Simulation summary

r²SCAN gives Sc₃Pd₂Ga₄ in C2/m an elastic shear modulus of 57.5 GPa, an E-modulus of 146 GPa, a transverse contraction ratio of 0.27, a crystal density of 6.67 g/cm³, a B of 106 GPa and an A^U of 0.35. r²SCAN predicts that RhZn2Ge in P63/mmc has an elastic shear modulus of 54.5 GPa, an E-modulus of 145 GPa, a transverse contraction ratio of 0.33, a crystal density of 8.39 g/cm³, a B of 135 GPa and an A^U of 0.80. r²SCAN+U predicts that SrMn₃(PO₄)₃ in Imma has an elastic shear modulus of 49.8 GPa, an E-modulus of 129 GPa, a transverse contraction ratio of 0.30, a crystal density of 3.75 g/cm³, a B of 106 GPa and an A^U of 0.15. r²SCAN predicts that Mg₃Zn₂In₂ in C2/m has an elastic shear modulus of 23.0 GPa, an E-modulus of 59.7 GPa, a transverse contraction ratio of 0.30, a crystal density of 4.93 g/cm³, a B of 48.9 GPa and an A^U of 0.24. r²SCAN predicts that BaSr₂Mg in I4/mmm has an elastic shear modulus of 8.9 GPa, an E-modulus of 21.9 GPa, a transverse contraction ratio of 0.23, a crystal density of 2.84 g/cm³, a B of 13.4 GPa and an A^U of 0.79. r²SCAN gives BiInMoO₆ in P-31c an elastic shear modulus of 56.2 GPa, an E-modulus of 148 GPa, a transverse contraction ratio of 0.32, a crystal density of 7.02 g/cm³, a B of 124 GPa and an A^U of 0.71. r²SCAN gives Zr₃PdPt₂In₂Al in Amm2 an elastic shear modulus of 67.2 GPa, an E-modulus of 175 GPa, a transverse contraction ratio of 0.30, a crystal density of 10 g/cm³, a B of 146 GPa and an A^U of 0.54. r²SCAN gives Y₂ZrGa₉ in P4/mmm an elastic shear modulus of 39.2 GPa, an E-modulus of 102 GPa, a transverse contraction ratio of 0.29, a crystal density of 6.74 g/cm³, a B of 82.1 GPa and an A^U of 0.07. r²SCAN+rVV10 predicts that Cs₂HgPdCl₆ in I4/mmm has an elastic shear modulus of 11.6 GPa, an E-modulus of 29.6 GPa, a transverse contraction ratio of 0.28, a crystal density of 4.51 g/cm³, a B of 22.4 GPa and an A^U of 1.1. r²SCAN+rVV10 gives Y₆Sb₅Te in C2/m an elastic shear modulus of 42.3 GPa, an E-modulus of 105 GPa, a transverse contraction ratio of 0.24, a crystal density of 5.96 g/cm³, a B of 66.5 GPa and an A^U of 1.1. r²SCAN+rVV10 gives Ba₅Bi₃O in I4/mcm an elastic shear modulus of 20.2 GPa, an E-modulus of 49.0 GPa, a transverse contraction ratio of 0.22, a crystal density of 6.40 g/cm³, a B of 28.8 GPa and an A^U of 0.32. r²SCAN gives Ti₆SnBi₂ in P-62m an elastic shear modulus of 31.8 GPa, an E-modulus of 86.9 GPa, a transverse contraction ratio of 0.37, a crystal density of 7.67 g/cm³, a B of 108 GPa and an A^U of 0.64. r²SCAN gives Ag₃Sn in Cmcm an elastic shear modulus of 26.7 GPa, an E-modulus of 72.8 GPa, a transverse contraction ratio of 0.36, a crystal density of 9.75 g/cm³, a B of 89.0 GPa and an A^U of 0.06. Measurements on Ag3Sn (Cu3Ti type (oP8), Pmmn) find a density of 9.93 g/cm³. Measurements on Ag3Sn (Pmmn) find a Young's modulus of 78.9 GPa (nanoindentation). r²SCAN gives YInGa₂S₆ in C2/c an elastic shear modulus of 28.0 GPa, an E-modulus of 73.9 GPa, a transverse contraction ratio of 0.32, a crystal density of 3.90 g/cm³, a B of 67.5 GPa and an A^U of 0.35. r²SCAN gives CuFeSe2 in P-42m an elastic shear modulus of 21.1 GPa, an E-modulus of 53.9 GPa, a transverse contraction ratio of 0.28, a crystal density of 5.53 g/cm³, a B of 39.9 GPa and an A^U of 0.10. In experiments on CuFeSe2 (eskebornite, Pm-3m), the density is 5.44 g/cm³ (calculated from X-ray cell). r²SCAN gives Zr₄GaGe₃ in Pm an elastic shear modulus of 75.6 GPa, an E-modulus of 190 GPa, a transverse contraction ratio of 0.26, a crystal density of 7.18 g/cm³, a B of 130 GPa and an A^U of 0.62. r²SCAN predicts that BaNiSi in Cmce has an elastic shear modulus of 24.1 GPa, an E-modulus of 63.6 GPa, a transverse contraction ratio of 0.32, a crystal density of 5.10 g/cm³, a B of 55.2 GPa and an A^U of 1.8. r²SCAN gives Nd3CuSiS7 in P63 an elastic shear modulus of 37.9 GPa, an E-modulus of 96.7 GPa, a transverse contraction ratio of 0.28, a crystal density of 4.78 g/cm³, a B of 71.7 GPa and an A^U of 0.06. In the lab, it shows a density of 4.901 g/cm³ (hexagonal, X-ray density from lattice parameters). r²SCAN predicts that InGaRhS4 in Imma has an elastic shear modulus of 32.7 GPa, an E-modulus of 86.1 GPa, a transverse contraction ratio of 0.32, a crystal density of 4.99 g/cm³, a B of 78.7 GPa and an A^U of 0.36. r²SCAN gives BaSrCa2Zn in P4/mmm an elastic shear modulus of 9.7 GPa, an E-modulus of 24.6 GPa, a transverse contraction ratio of 0.26, a crystal density of 2.71 g/cm³, a B of 17.2 GPa and an A^U of 0.10. r²SCAN predicts that Mg₄CuAg in I422 has an elastic shear modulus of 20.0 GPa, an E-modulus of 53.8 GPa, a transverse contraction ratio of 0.35, a crystal density of 3.89 g/cm³, a B of 57.9 GPa and an A^U of 5.0. r²SCAN gives Mg5Ag4Zn2 in P-1 an elastic shear modulus of 25.4 GPa, an E-modulus of 67.8 GPa, a transverse contraction ratio of 0.33, a crystal density of 5.82 g/cm³, a B of 66.7 GPa and an A^U of 8.5. r²SCAN gives Ca₂NiCu₂ in Immm an elastic shear modulus of 25.2 GPa, an E-modulus of 66.5 GPa, a transverse contraction ratio of 0.32, a crystal density of 4.62 g/cm³, a B of 59.9 GPa and an A^U of 1.1. r²SCAN predicts that AgCrHfS₄ in Cm has an elastic shear modulus of 19.7 GPa, an E-modulus of 52.4 GPa, a transverse contraction ratio of 0.33, a crystal density of 5.46 g/cm³, a B of 45.6 GPa and an A^U of 7.9.